Simulation summary

Q: What does PBE give for tetragonal strontium hafnium oxide (I4/mcm)?
A: The heat of formation is -3.34 eV per atom.
Experimentally, SrHfO3 (Pnma) has a formation enthalpy of -1784 kJ/mol (298 K, Kubaschewski's thermochemical tables).

Task: estimate the r2SCAN result for rock-salt CdTe (Fm-3m).
Answer: length of lattice vector a 6.087 Å, mass density 7.070 g cm⁻³, average nearest-neighbor distance 3.043 Å and average bond length from Te to its 6 closest atoms 3.043 Å
As measured, CdTe (F-43m) has a density of 5.9 g/cm³ (298 K).

Task: estimate the TPSS result for YB₂C₂ (P4/mbm).
Answer: theoretical band gap 0.00 eV
When it is measured, the band gap is 0 eV (a metal, no gap).

Task: estimate the PW91 result for Ta3TiSi4 (Fmmm).
Answer: volume per atom 15.7 Å³/atom

Task: estimate the PBEsol result for substitutional lanthanum on the gadolinium site in zinc-blende gadolinium(II) oxide (sublattice concentration 1/16).
Answer: length of lattice vector a 5.331 Å, average of the 4 shortest interatomic distances from the doping site 2.392 Å and ΔV/V (per-atom volumes) 0.979 %

Q: What does WC give for substitutional rubidium on the barium site in BaCaAl₈ (Cmmm) (sublattice concentration 1/4) (remark: doubtful: it includes the strain energy of another functional's geometry)?
A: The substitution energy is 1.71 eV.

Task: estimate the PET-OMat-S (machine-learned potential) result for CaCo2S4 (Fd-3m).
Answer: volume per atom 18.5 Å³/atom

Q: What does SevenNet-0 (machine-learned potential) give for Y₂InGaAl₂N₆ (P1)?
A: The K_0 is 143 GPa.

Task: estimate the PBE result for Na4Cu2Ti2S7Cl (P3m1) (far pair) (remark: doubtful).
Answer: average DOS within approximately ±0.4 eV of the Fermi level 0.361 states/eV per atom

Q: What does r2SCAN give for a neutral Cs vacancy (8-fold site) in Cs3NbO8 (I-42m) (48-atom cell)?
A: The average outward displacement of the defect's nearest neighbors is 0.080 Å and the largest displacement magnitude among host-lattice atoms is 0.152 Å.

Task: estimate the WC result for substitutional silicon on the aluminum site (site 2 of 3) in GaAlN₂ (Cm) (sublattice concentration 1/9) (remark: doubtful: it includes the strain energy of another functional's geometry).
Answer: substitution energy 2.55 eV

Q: What does PBEsol give for Zr₂GeSiO₈ (I4̄) (remark: doubtful: it includes the strain energy of another functional's geometry)?
A: The heat of formation is -2.89 eV per atom.

Q: What does PET-OMat-S (machine-learned potential) give for Al₂AsP (P4̄m2)?
A: The volume per atom is 22.2 Å³/atom.

Task: estimate the PBE result for Ga₃Al₂As₅ (Imm2).
Answer: theoretical min. direct gap 0.756 eV
As measured, Al0.40Ga0.60As (alloy, F-43m) has a band gap of 1.92 eV (film, 296 K, band-edge photoluminescence peak energy, composition by AES).

Q: What does rVV10 give for SnMgTiTe₄ (R3m)?
A: The volume per atom is 30.5 Å³/atom.

Q: What does PBEsol give for YScV2Si4S4 (I4mm)?
A: The volume per atom is 15.6 Å³/atom.

Task: estimate the LDA result for a sheet of Ge2Sc2Se5 (P-3m1) (1 layer).
Answer: heat of formation -1.01 eV per atom

Q: What does PBEsol give for Y2Sc2In2GaN7 (Imm2)?
A: The volume per atom is 12.3 Å³/atom.

Task: estimate the HSE06 result for a 2D sheet of diantimony tritelluride (R3̄m) (2L).
Answer: theoretical band gap 0.58 eV
In the lab, bulk Sb2Te3 (tetradymite, R-3m) shows a band gap of 0.3 eV (298 K).

Task: estimate the PBE result for a Mg₂SSe(112̄0) slab (P3m1) (film 4.1 angstroms in thickness).
Answer: average nearest-neighbor distance 2.452 Å, slab thickness between the outermost nuclei 2.591 Å and shortest interatomic contact 2.340 Å

Task: estimate the r2SCAN result for a neutral vacant aluminum site (next to 9 Al and 3 Cd) in CdAl₄ (R3̄m) (Cd-rich case, periodic cell with 35 atoms) (remark: doubtful: it includes the strain energy of another functional's geometry).
Answer: formation energy 0.59 eV

Task: estimate the PW91 result for AgAuNi₄Sn₄ (Pm) (remark: doubtful: it includes the strain energy of another functional's geometry).
Answer: heat of formation -0.02 eV per atom

Q: What does LDA give for a (010) slab of rhodium monosilicide (around 9 angstroms thick, outermost rhodium swapped out for iridium)?
A: The average DOS within approximately ±0.2 eV of the Fermi level is 0.292 states/eV per atom.

Q: What does PBEsol give for a neutral aluminum antisite on the antimony site in aluminium antimonide (P3m1) ((0001) biaxial strain ε = +0.8%, 36-atom cell, Al-rich limit) (remark: doubtful)?
A: The formation energy is 2.22 eV.